Simulation summary

| formula | space group | system | theory | remark | result | measured |
|---|---|---|---|---|---|---|
| triclinic Ti<sub>2</sub>N<sub>2</sub>O | P1 | neutral V<sub>O</sub> center (site 1 of 3), 30 atoms per supercell | mTASK | - | calculated widest gap near the Fermi level 1.271 eV; calculated gap between filled and empty levels 0.327 eV | - |
| tetragonal ordered CdS<sub>0.8</sub>Te<sub>0.2</sub> | I-4m2 | Br<sub>Te</sub> center, substituted fraction x = 1/5 | DFT (PBEsol) | - | calculated widest gap near the Fermi level 0.663 eV; calculated gap between filled and empty levels 0.000 eV | CdS0.8Te0.2 (alloy): optical gap = 2.0 eV (film, direct allowed transition, Tauc plot) |
| monoclinic Y<sub>3</sub>Sc<sub>2</sub>InN<sub>6</sub> | P2/m | C<sub>N</sub> center (next to 2 Sc and 4 Y), substituted fraction x = 1/12 | DD-RSH-CAM | - | calculated widest gap near the Fermi level 0.601 eV; calculated gap between filled and empty levels 0.000 eV | - |
| monoclinic Mg<sub>2</sub>HgZn<sub>3</sub>S<sub>6</sub> | Cm | Sb<sub>Zn</sub> center (site 3 of 3), substituted fraction x = 1/9 | evGW0@r²SCAN | doubtful | calculated widest gap near the Fermi level 1.410 eV | - |
| rhombohedral YTlSeTe | R3m | neutral V<sub>Tl</sub> center, 28 atoms per supercell | HSE06 hybrid DFT | - | calculated widest gap near the Fermi level 1.675 eV; calculated gap between filled and empty levels 0.000 eV | - |
| tetragonal ordered In<sub>0.4</sub>Al<sub>0.6</sub>P | I-4m2 | S<sub>P</sub> center (next to 4 In), substituted fraction x = 1/25 | r²SCAN+D3(BJ)-ATM | - | calculated widest gap near the Fermi level 1.814 eV; calculated gap between filled and empty levels 0.000 eV | - |
| TiSn3S6Se2 | R-3m | neutral S vacancy, 24-atom cell | AK13 | - | calculated widest gap near the Fermi level 0.411 eV; calculated gap between filled and empty levels 0.411 eV | - |
| In2Ga3P2As3 | Cm | Zn substituting for In (next to 3 As and 1 P), 1 in 6 | PBEsol+D3(BJ) | - | calculated widest gap near the Fermi level 0.203 eV; calculated gap between filled and empty levels 0.000 eV | - |
| orthorhombic MgCdZn<sub>2</sub>O<sub>4</sub> | Pmm2 | - | DD-r²SCANH | - | calculated widest gap near the Fermi level 3.205 eV; calculated gap between filled and empty levels 3.205 eV | - |
| Mg2ZrO4 | I41/amd | - | DD-r²SCANH | - | calculated widest gap near the Fermi level 7.668 eV; calculated gap between filled and empty levels 7.668 eV | - |
| clinopyroxene NaMnGe<sub>2</sub>O<sub>6</sub> | - | N<sub>O</sub> center (4-fold site), dopant: N, 8.33% | DFT (PBEsol) | doubtful | calculated widest gap near the Fermi level 0.423 eV | - |
| monoclinic Cs<sub>2</sub>SnSb<sub>2</sub> | C2/c | Si<sub>Sb</sub> center, substituted fraction x = 1/12 | HSE06 hybrid DFT | - | calculated widest gap near the Fermi level 0.943 eV; calculated gap between filled and empty levels 0.943 eV; net spin moment of the cell 1 μB; largest spin moment on one atom 0.370 μB | - |
| orthorhombic zinc selenite | Pnma | P<sub>O</sub> center (1-fold site), dopant: P, 8.33% | DFT-LDA | doubtful | calculated widest gap near the Fermi level 1.067 eV | - |
| hexagonal Zn<sub>2</sub>Mo<sub>3</sub>O<sub>8</sub> | P6<sub>3</sub>mc | As<sub>O</sub> center (next to 2 Mo and 1 Zn), substituted fraction x = 1/16 | HSE06 hybrid DFT | doubtful: the cells may differ in a second way, such as a distortion that only some of them made, so their differences needn't come from the stated change | calculated widest gap near the Fermi level 0.724 eV | undoped Zn2Mo3O8 (polar hexagonal A2Mo3O8 (kamiokite type), P63mc): band gap = 1.75 eV (single crystal, optical transmittance) |
| In5GaSe4S2 | P3m1 | - | HSE06+D3(BJ) | - | calculated widest gap near the Fermi level 1.310 eV; calculated gap between filled and empty levels 1.310 eV | - |
| Mo<sub>5</sub>S<sub>7</sub>SeTe<sub>2</sub> | - | 2D slab | HISS | - | calculated widest gap near the Fermi level 2.071 eV; calculated gap between filled and empty levels 2.071 eV | - |
| monoclinic Zn<sub>6</sub>S<sub>4</sub>SeTe | Cm | neutral V<sub>S</sub> center (site 2 of 4), 36 atoms per supercell | HSE06 hybrid DFT | - | calculated widest gap near the Fermi level 2.242 eV; calculated gap between filled and empty levels 2.242 eV | - |
| monoclinic YCuS<sub>2</sub> | P2<sub>1</sub>/c | - | r2SCAN meta-GGA | - | calculated widest gap near the Fermi level 1.538 eV; calculated gap between filled and empty levels 1.538 eV | - |
| rhombohedral CoB<sub>2</sub>SnO<sub>6</sub> | R-3 | - | GW (G0W0@r²SCAN) | - | calculated widest gap near the Fermi level 4.141 eV; calculated gap between filled and empty levels 4.141 eV | - |
| corundum-type indium oxide | - | Se<sub>In</sub> center, substituted fraction x = 1/16 | r²SCAN+D3(BJ)-ATM | - | calculated widest gap near the Fermi level 1.513 eV; calculated gap between filled and empty levels 0.000 eV | undoped In2O3 (corundum type, R-3c): band gap = 3.0 eV (approximate) |
| orthorhombic K<sub>2</sub>TiAs<sub>2</sub> | Ibam | Nb<sub>Ti</sub> center, substituted fraction x = 1/6 | HSE06 hybrid DFT | doubtful | calculated widest gap near the Fermi level 0.473 eV | - |
| trigonal ZrPtS<sub>3</sub>Te | P3m1 | - | GW (G0W0@r²SCAN) | doubtful | calculated widest gap near the Fermi level 0.720 eV; calculated gap between filled and empty levels 0.720 eV | - |
| orthorhombic tantalum pentoxide | Cmmm | Ru<sub>Ta</sub> center, substituted fraction x = 1/8 | MGGAC | - | calculated widest gap near the Fermi level 1.104 eV; calculated gap between filled and empty levels 1.104 eV | undoped Ta2O5 (phase not stated): band gap = 4.0 eV (approximate) |
| orthorhombic CdHg<sub>4</sub>Zn<sub>3</sub>Te<sub>8</sub> | Cmm2 | Li<sub>Zn</sub> center (site 2 of 2), substituted fraction x = 1/6 | HSE06 hybrid DFT | - | calculated widest gap near the Fermi level 0.923 eV; calculated gap between filled and empty levels 0.000 eV | - |